Computed values

YCd2 (space group P6/mmm) | HSE06 hybrid DFT | atomic volume 24.7 Å^3/atom; vs observed: YCd2 (P-3m1): volume = 24.09 Å³/atom (diffraction)
trigonal CsNaCrCl6 (space group P312, #149) | SevenNet-0 (machine-learned potential) | atomic volume 32.8 Å^3/atom